Simulation summary

| Formula | Symmetry | Theory | Average volume per atom [A^3/atom] | measured |
|---|---|---|---|---|
| orthorhombic AgGaS₂ (silver gallium sulfide) | Pna2₁ | DFT-PBEsol | 21.0 | AgGaS2 (I-42d): volume = 21.15 Å³/atom (diffraction) |